Simulation summary

tetragonal ordered GaP₀.₄As₀.₆ (I4̄m2, #119) / B3PW91 / calculated smallest valence-to-conduction band gap at the same k-point 2.042 eV [lab value: GaP0.4As0.6 (alloy, F-43m): band gap = 1.91 eV (300 K)]